Computed values

Compound  Space group  System  Functional  Remark  Conduction-band effective mass [m_0]  expt.
trigonal MgCdSe2  P3m1, No. 156  using the MgZnSe2 cell parameters  PBEsol  -  0.14  -
NaCl-type SrS  -  (001) biaxial strain, ε = +0.75%  PBE  doubtful  0.42  -
tetragonal GaBP2  P-4m2, No. 115  -  PBE  -  0.26  -
tetragonal GaAlP2  P-4m2, No. 115  -  PBE  doubtful  0.35  -
zinc blende CdTe  F-43m, No. 216  -3% [111] uniaxial strain  PBEsol  -  0.06  unstrained CdTe (zincblende, F-43m): electron mass 0.11 m_e (300 K)
Si3GeO8  Immm  -  PBEsol  -  0.42  -
3C-SiC  F-43m, No. 216  +0.8% [110] uniaxial strain  GFN1-xTB (tight binding)  doubtful  0.43  unstrained SiC (zincblende, F-43m): electron mass 0.31 m_e
half-Heusler ZrNiGe  -  -  WC  -  0.66  -
LT-TiPtGe  -  -  rSCAN  -  0.57  -
cubic Cs2GeH6  Fm-3m, No. 225  -  LDA  -  0.39  -
tetragonal Sr2ZnN2  I4/mmm, No. 139  -  vdW-DF-C09  -  0.33  -
cubic BAs  -  at 12 GPa  PBEsol  -  0.28  -
ringwoodite (Mg2SiO4)  -  at 7.5 GPa  PBEsol  -  0.40  -
PtS  P42/mmc  -1.5% uniaxial strain along [001]  PBE  -  1.03  -
c-BP  -  -  PBE  -  0.31  electron mass 0.67 m_e (zincblende, 300 K)
anti-CdCl2-type Cs2O  R-3m  at 3 GPa  PBEsol  -  0.33  -
wurtzite BeO  P63mc  at 12 GPa  WC  -  0.58  -
hexagonal GeSiC2  P-6m2, No. 187  -2% [1-100] uniaxial strain  PBE+D3(BJ)  -  0.40  -
zinc-blende ZnSe  F-43m  +1.5% biaxial strain in the (001) plane  PBE  -  0.09  unstrained ZnSe (F-43m): electron mass 0.16 m_e (298 K, density-of-states)
rhombohedral MgGeN2  R-3m, No. 166  (0001) biaxial strain, ε = +1.5%  GLLB-SC  doubtful  0.23  -
Sc3AlN4  Imm2  -  PBEsol  -  0.44  -
Al2PSb  P-4m2  +0.75% uniaxial strain along [001]  LDA  doubtful  0.26  -
CuAu-ordered InGaP2  P-4m2, No. 115  (001) biaxial strain, ε = +1%  PBE  -  0.08  InGaP2 (alloy, F-43m): electron mass 0.092 m_e (film, optically detected cyclotron resonance)
rhombohedral GeC  R-3m, No. 166  +1% [1-100] uniaxial strain  r2SCAN+D3(BJ)  doubtful  0.30  -
antifluorite Li2Se  Fm-3m  +1.6% uniaxial strain along [001], other dimensions held  r2SCAN  -  0.38  -
rhombohedral ZnGeN2  R-3m, No. 166  -  PBEsol  -  0.43  -
tetragonal Al2PAs  P-4m2, No. 115  (001) biaxial strain, ε = +2%  PBE+D3(BJ)  doubtful  0.29  -
K3AuO  Pm-3m  -1.5% biaxial strain in the (001) plane, other dimensions held  r2SCAN  doubtful  0.38  -
zinc-blende GaAs  F-43m  at 4 GPa  RPBE  -  0.05  GaAs (zinc blende, F-43m) at ambient pressure: electron mass 0.067 m_e (literature value)
tetragonal InGaN2  P-4m2, No. 115  -  PBEsol  doubtful: the gap is so narrow that the bands may be inverted  0.05  -
GeSi3  P3m1  -  SCAN  -  0.28  -
B1 CaSe  -  -  r2SCAN  -  0.40  -